DFT results

SiGe [Iba2], under biaxial strain of +1.2% in the (001) plane; GFN1-xTB (tight binding); density of states within about 0.2 eV of the Fermi level 0.058 states/eV per atom; energy relative to the unstrained cell 2.695 meV/atom; mean in-plane stress, positive in tension 1.661 GPa
NiSi₂ [Fm3̄m]; MACE-MPA-0 (machine-learned potential); bulk modulus 164 GPa
CrTiCN [P4/mmm], -3% uniaxial strain along [100]; PET-OMat-S (machine-learned potential) (remark: not the ground state); energy relative to the unstrained cell 7.159 meV/atom; uniaxial stress, positive in tension -8.405 GPa
AlGaIn₂N₄ [Pm], uniaxially strained by +1% along [001]; DFT-PBEsol; volume 13.2 Å³ per atom
SnZrS₄, two-dimensional structure, uniaxial ΔL/L0 = +3% along the in-plane direction orthogonal to a shortest lattice vector; HSE06@PBE; ionization potential 7.09 eV
Ga₂Cd₄O₇ [P6₃/mmc]; SevenNet-l3i5 (machine-learned potential) (remark: without LO-TO splitting); highest zone-center phonon frequency 538 cm⁻¹
Ni₂KSe₂ [I4/mmm], under biaxial strain of +1% in the (001) plane; DFT-PBEsol; volume 19.3 Å³ per atom [observed: unstrained Ni2KSe2 (I4/mmm): volume 20.49 Å³/atom (diffraction)]
TiIn [P4/mmm]; DFT-r2SCAN; elastic constant C13 76.24 GPa; elastic constant C33 155.2 GPa; elastic constant C44 86.78 GPa; Poisson's ratio (Hill average) 0.255; longitudinal speed of sound in a polycrystal 5.155 km/s; transverse speed of sound in a polycrystal 2.957 km/s
SnSiO₄ [P2₁/c], at 4 GPa; DFT (LDA); computed band gap 2.01 eV
ScInAl2N4 [P3m1]; MACE-MPA-0+D3(BJ) (machine-learned potential); formation energy -1.15 eV per atom
VTiO₄ [Pnc2], uniaxially strained by -2% along [001]; DFT-r2SCAN (remark: doubtful: the run may have ended in a false, metastable or unconverged electronic or spin state); density of states within about 0.4 eV of the Fermi level 0.379 states/eV per atom; largest spin moment on one atom 1.038 μB; energy relative to the unstrained cell 8.639 meV/atom; uniaxial stress, positive in tension -3.952 GPa
α-AlLiO₂ [R3̄m], under biaxial strain of -0.5% in the (0001) plane; DFT-PBEsol; lattice constant a 2.789 Å; lattice constant c 14.21 Å; density 3.431 g/cm³; mean distance to the nearest neighbour 1.956 Å; shortest distance from Li to its first shell of neighbours 2.096 Å; longest distance from Li to its first shell of neighbours 2.096 Å [observed: unstrained AlLiO2 (R-3m): a = 2.799, c = 14.18 Å; unstrained AlLiO2 (α, R-3m): density 3.41 g/cm³]